First-principles data

1. NiCeSi₂ [No. 63], (001) biaxial strain, ε = -2%: PBE N(E) within ~0.2 eV of E_F 1.087 states/eV per atom, E(ε) − E(0) 10.79 meV per atom, mean biaxial stress (tension positive) -5.282 GPa
2. CuW [No. 221]: LDA N(E) within ~0.2 eV of E_F 1.138 states/eV per atom, mean carrier speed at the Fermi energy 3.935 10⁵ m/s
3. Cu2In2SnSb [P-4m2], +4.5% biaxial strain in the (001) plane: RPBE N(E) within ~0.2 eV of E_F 0.369 states/eV per atom
4. MnTaZr [No. 74], (010) biaxial strain, ε = -2%: PBE N(E) within ~0.2 eV of E_F 0.796 states/eV per atom, E(ε) − E(0) 12.54 meV per atom, mean biaxial stress (tension positive) -5.713 GPa
5. Ga₅CoHf [No. 123], (001)-plane biaxial strain: +1%, cell clamped out of plane: optB88-vdW N(E) within ~0.2 eV of E_F 0.399 states/eV per atom, E(ε) − E(0) 2.381 meV per atom, mean biaxial stress (tension positive) 2.156 GPa
6. MoTaSTe₃ [No. 156]: rVV10 N(E) within ~0.2 eV of E_F 0.681 states/eV per atom
7. ReWCr₂Zr₂ [No. 12], in the Zr₂V₂WRe lattice: r2SCAN N(E) within ~0.2 eV of E_F 0.531 states/eV per atom
8. MnP-type NiSi [No. 62], (001) biaxial strain, ε = -1.2%: PBEsol N(E) within ~0.2 eV of E_F 0.275 states/eV per atom, E(ε) − E(0) 3.636 meV per atom, mean biaxial stress (tension positive) -3.987 GPa
9. InNiZr₂Li [No. 65], (001) biaxial strain, ε = +1%: LDA N(E) within ~0.2 eV of E_F 0.827 states/eV per atom, E(ε) − E(0) 0.942 meV per atom, mean biaxial stress (tension positive) 0.871 GPa
10. CoFeB₂ [No. 119], (001) biaxial strain, ε = -0.75%: LDA N(E) within ~0.2 eV of E_F 0.612 states/eV per atom, spin polarization around the Fermi energy -43.43 %, largest local spin magnetic moment μ_spin 1.444 μB
11. Ga3SbN4 [P-43m]: PBEsol N(E) within ~0.2 eV of E_F 0.275 states/eV per atom
12. GaNaSeTe [No. 187], in the InGaSeTe lattice: PBE+D3(BJ) N(E) within ~0.2 eV of E_F 0.794 states/eV per atom
13. CuPbK₂Cl₆ [No. 225], at 1.5 GPa: r2SCAN (remark: doubtful) N(E) within ~0.2 eV of E_F 0.158 states/eV per atom
14. VB2 [P6/mmm], on the lattice of NbB2: RPBE N(E) within ~0.2 eV of E_F 0.586 states/eV per atom, mean carrier speed at the Fermi energy 3.788 10⁵ m/s
15. RuNi2Pb [Fm-3m]: vdW-DF N(E) within ~0.2 eV of E_F 1.590 states/eV per atom, mean carrier speed at the Fermi energy 1.509 10⁵ m/s
16. AlTi [No. 129]: r2SCAN N(E) within ~0.2 eV of E_F 0.927 states/eV per atom, mean carrier speed at the Fermi energy 2.973 10⁵ m/s
17. rock-salt InN [Fm-3m], +1.5% biaxial strain in the (001) plane, other dimensions held: RPBE (remark: doubtful) N(E) within ~0.2 eV of E_F 0.029 states/eV per atom
18. Os [P63/mmc]: LDA N(E) within ~0.2 eV of E_F 0.578 states/eV per atom, mean carrier speed at the Fermi energy 8.177 10⁵ m/s
19. TaTiO₄ [No. 65]: RPBE N(E) within ~0.2 eV of E_F 0.520 states/eV per atom, spin polarization around the Fermi energy 48.32 %, largest local spin magnetic moment μ_spin 0.361 μB
20. LaHF [No. 216], at 12 GPa: LDA N(E) within ~0.2 eV of E_F 0.343 states/eV per atom, mean carrier speed at the Fermi energy 5.308 10⁵ m/s
21. AgMo [No. 166]: PW91 N(E) within ~0.2 eV of E_F 0.783 states/eV per atom, mean carrier speed at the Fermi energy 5.840 10⁵ m/s
22. NiFe [No. 221], in the FePd lattice: PBE N(E) within ~0.2 eV of E_F 1.840 states/eV per atom, mean carrier speed at the Fermi energy 2.385 10⁵ m/s, spin polarization around the Fermi energy -79.91 %, largest local spin magnetic moment μ_spin 3.059 μB; vs measured: unstrained NiFe (alloy, Fm-3m): ordered moment 2.6 μB (for Fe, neutron diffuse scattering)
23. RuTiLa₂O₆ [No. 123]: RPBE N(E) within ~0.2 eV of E_F 0.241 states/eV per atom
24. Ti₃C₂F [No. 115]: PBEsol N(E) within ~0.2 eV of E_F 0.886 states/eV per atom